Simulation summary

- TiWN2 (titanium tungsten nitride) [P3m1, trigonal]: GGA-PBE volume per atom 12.0 Å³/atom
- Al2O3 [R3m]: PBE+D3(BJ) (remark: doubtful: it includes the strain energy of another functional's geometry) relative energy E_rel (reference: C2/m structure) 72.33 meV atom⁻¹
- NbTiMoN3 [Amm2], +0.8% biaxial strain in the (001) plane: optB88-vdW volume per atom 10.4 Å³/atom
- AlLuO3 (aluminum lutetium oxide) [P3m1, trigonal]: GGA-PBEsol cell length a 3.240 Å, ρ 7.277 g cm⁻³, average nearest-neighbor distance 1.932 Å; vs observed: AlLuO3 (perovskite, Pnma): density 8.34 g/cm³ (single crystal)
- ZnIn2SiO6 [P-6m2, hexagonal]: MACE-MPA-0 (machine-learned potential) lowest Γ-point phonon frequency excluding acoustic modes (imaginary reported as negative) 64.37 cm^-1
- Fe2GaSb (iron gallium antimonide) [P2_1, monoclinic], -0.8% (001) biaxial strain: SevenNet-0 (machine-learned potential) volume per atom 14.4 Å³/atom
- TaCr5N6 [P-6m2]: PET-OMAD-S (machine-learned potential) volume per atom 8.4 Å³/atom
- BaAlSn [P-6m2]: PET-MAD-S 1.6 (machine-learned potential) (remark: without LO-TO splitting) highest phonon wavenumber at q = 0 (without LO–TO splitting) 295 cm^-1
- B2 NbRu [Pm-3m]: r²SCAN+SOC density of electronic states g(E) within roughly 0.2 eV on either side of the Fermi level 1.475 states/eV per atom, Fermi velocity averaged over the Fermi surface 3.234 10⁵ m/s
- SnSi2 (tin silicide) [P-3m1, trigonal]: revPBE volume per atom 25.6 Å³/atom
- InGa3Al2N6 [P3m1], -1.2% biaxial strain in the (0001) plane: GGA-PBE cell length a 3.204 Å, lattice parameter c 15.98 Å, ρ 5.399 g cm⁻³, average nearest-neighbor distance 1.946 Å, shortest bond length from N to its first coordination sphere 1.900 Å, maximum first-shell bond length around nitrogen 2.196 Å
- ScGa2BN4 [Pm, monoclinic]: GGA-PBE volume per atom 10.7 Å³/atom
- D022 tantalum trialuminide [I4/mmm, tetragonal]: revTPSS density of electronic states g(E) within roughly 0.2 eV on either side of the Fermi level 0.165 states/eV per atom, Fermi velocity averaged over the Fermi surface 3.603 10⁵ m/s
- ordered Sn0.5Ge0.25Si0.25 [P-4m2, tetragonal], at 6 GPa: GFN1-xTB (tight binding) volume per atom 25.9 Å³/atom
- W3MoSe6Te2 [Pmm2, orthorhombic], [001] axis strained uniaxially by +2%: GGA-PBEsol (remark: doubtful) harmonic average of the effective mass of holes over crystal directions 0.971 m₀
- MoN [P63/mmc]: rSCAN electronic DOS g(EF) 0.341 states/eV per atom
- Na2ZnSi2O6 [Fdd2], +1.5% uniaxial strain along [010]: PET-OMat-S+D3(BJ) (machine-learned potential) volume per atom 12.9 Å³/atom; vs observed: unstrained Na2ZnSi2O6 (Fdd2): volume 12.87 Å³/atom (diffraction)
- CsZn2Al2 [I4/mmm]: PET-OMat-S (machine-learned potential) E_f 0.21 eV/atom
- SiO2 [I41/amd]: LDA (remark: without LO-TO splitting) highest phonon wavenumber at q = 0 (without LO–TO splitting) 939 cm^-1; vs observed: SiO2 (rutile (stishovite), P42/mnm): highest zone-centre phonon 967 cm⁻¹ (Raman scattering)
- In4Ga4S3Se5 [P3m1, trigonal], sheared by +4.5% between the [1-100] and [0001] axes: RPBE+D3 theoretical bandgap 0.68 eV
- In2AlN2As [P3m1, trigonal]: PBE+D3 lowest Γ-point phonon frequency excluding acoustic modes (imaginary reported as negative) 33.97 cm^-1
- Ti3Zn intermetallic [Pmm2, orthorhombic], +1.5% (001) biaxial strain: WC volume per atom 16.2 Å³/atom
- Cs2O [R-3m], -3% uniaxial strain along [1-100]: GGA-PBE volume per atom 38.7 Å³/atom; vs observed: unstrained Cs2O (R-3m): volume 33.10 Å³/atom (diffraction)
- Co4NiSn10 intermetallic [I4/mmm, tetragonal]: GGA-PBEsol E_f -0.17 eV/atom
- α-lithium aluminate [R-3m, rhombohedral]: PBEsol+D3(BJ) volume per atom 8.0 Å³/atom; vs observed: LiAlO2 (P41212): volume 10.52 Å³/atom (diffraction)
- ordered GaP0.4As0.6 [I-4m2, tetragonal], -1.6% (001) biaxial strain: LDA volume per atom 20.7 Å³/atom
- Al3PAs2 [I-4m2, tetragonal]: r²SCAN theoretical bandgap 1.81 eV
- tetragonal Nb4N3, -1.5% (110) biaxial strain: PW91 density of electronic states g(E) within roughly 0.2 eV on either side of the Fermi level 0.406 states/eV per atom
- SnSi3O8 [Cmmm], Cmmm order: GGA-PBEsol volume per atom 8.9 Å³/atom
- ZrWSi (zirconium tungsten silicide) [P3m1, trigonal]: GGA-PBE ρ 9.173 g cm⁻³, average nearest-neighbor distance 2.559 Å, cell length a 3.366 Å, lattice parameter c 5.594 Å, average Si-site bond length (6 nearest neighbors) 2.597 Å
- WSiC2 [P-4m2]: PET-MAD-S 1.6 (machine-learned potential) bulk modulus B0 223 GPa
- ordered WSe1.5Te0.5 [P3m1, trigonal]: GW (G0W0@PBE) theoretical bandgap 1.21 eV